Simulation summary

compound & symmetry & theory & result & lab value \\
\hline
Ti4TaRh3 & P4/mmm & r2SCAN meta-GGA & ε2 at 0.5 eV excluding the intraband (Drude) term 76; ε2 at 0.75 eV excluding the intraband (Drude) term 59; ε2 at 1 eV excluding the intraband (Drude) term 43; ε2 at 1.25 eV excluding the intraband (Drude) term 35; ε2 at 1.5 eV excluding the intraband (Drude) term 23; ε2 at 2 eV excluding the intraband (Drude) term 17 & - \\
Sr2PtSi3 & P6/mmm & r2SCAN meta-GGA & ρ × λ (worst axis) 32.0 ×10⁻¹⁶ Ω m² & - \\
Sc2PtSn & P21/m & r2SCAN meta-GGA & ρ × λ (worst axis) 91.8 ×10⁻¹⁶ Ω m² & - \\
RbVOF3 & Pbam & HSE06 hybrid DFT & calculated band-gap energy 4.4 eV & - \\
La2Ag4ZnGa3 & P-4m2 & r2SCAN meta-GGA & stiffness matrix element C11 119 GPa; stiffness matrix element C12 49.4 GPa; stiffness matrix element C13 75.3 GPa; stiffness matrix element C33 98.4 GPa; stiffness matrix element C44 29.7 GPa; stiffness matrix element C66 16.3 GPa & - \\
bismuth disulfide & C2/m & r2SCAN meta-GGA & band gap Eg neglecting spin-orbit coupling (r2SCAN) 1.36 eV & BiS2 (monoclinic high-pressure phase, C2/m): band gap 1.1 eV (powder, UV-Vis-NIR spectroscopy) \\
V4Co5Sb5 & I-4 & r2SCAN meta-GGA & band gap Eg neglecting spin-orbit coupling (r2SCAN) 0.87 eV & - \\
CsNa2Be6(BO3)5 & C2 & r2SCAN meta-GGA & stiffness matrix element C46 26.3 GPa & - \\
Rh4AgZn5 & P4/mmm & r2SCAN meta-GGA & Vzz at the Ag nucleus -5.64 ×10²¹ V/m²; asymmetry parameter of the electric field gradient at Ag 0.00 & - \\
Sr4Pd3Pt & Pmm2 & r2SCAN meta-GGA & volume-normalised absorption cross-section of a small spherical particle in water over 400–700 nm 21 μm²/μm³; volume-normalised absorption cross-section of a small spherical particle in water over 700–1350 nm 6.9 μm²/μm³ & - \\
Hf4InGaN2 & P-6m2 & r2SCAN meta-GGA & mean atomic volume 16 A^3/atom & - \\
ZrCo4Au & F-43m & r2SCAN meta-GGA & real permittivity ε′ at 633 nm -1.9; Im(ε) at 633 nm 22 & - \\